Simulation summary

DFT (PBE) predicts that Cu1 Y1 in Pm3̄m has a B_0 of 70 GPa. In experiments on Cu1 Y1 (Pm-3m), the bulk modulus is 70.1 GPa (single crystal, from measured single-crystal elastic constants).